r²SCAN run on L12 FeNi3, +1.5% strain applied along the [001] axis finished: net magnetic moment = 1.3 μB per atom [expt.: unstrained FeNi3 (Pm-3m): saturation moment per atom = 1.183 μB (magnetic induction)]